Sr2CuO2Br (R-3m): calculated and measured properties

Lattice constant a
- calculated, DFT-PBEsol: 4.015 Å
- calculated, DFT-r2SCAN: 4.043 Å
- calculated, DFT-HSE06: 4.028 Å
- calculated, DFT (LDA): 3.958 Å
- measured: 4.024 Å (diffraction)

Lattice constant c
- calculated, DFT (LDA): 27.65 Å
- calculated, DFT-HSE06: 28.67 Å
- calculated, DFT-PBEsol: 28.15 Å
- calculated, DFT-r2SCAN: 28.32 Å
- measured: 28.511 Å (diffraction)

Volume
- calculated, DFT (LDA): 20.83 Å³/atom
- calculated, optB86b-vdW: 22.13 Å³/atom
- calculated, DFT-PBE: 22.83 Å³/atom
- calculated, PET-OMAD-S (machine-learned potential): 21.69 Å³/atom
- calculated, DFT-HSE06: 22.38 Å³/atom
- calculated, DFT-r2SCAN: 22.27 Å³/atom
- calculated, MACE-MPA-0+D3(BJ) (machine-learned potential): 21.98 Å³/atom
- calculated, MACE-MPA-0 (machine-learned potential): 22.75 Å³/atom
- calculated, PBE+U: 22.7 Å³/atom
- calculated, r²SCANh: 22.19 Å³/atom
- calculated, PET-MAD-S 1.6+D3(BJ) (machine-learned potential): 22 Å³/atom
- calculated, optB88-vdW: 22.16 Å³/atom
- calculated, r²SCAN+U+rVV10: 21.94 Å³/atom
- calculated, DFT-PBEsol: 21.69 Å³/atom
- measured: 22.21 Å³/atom (diffraction)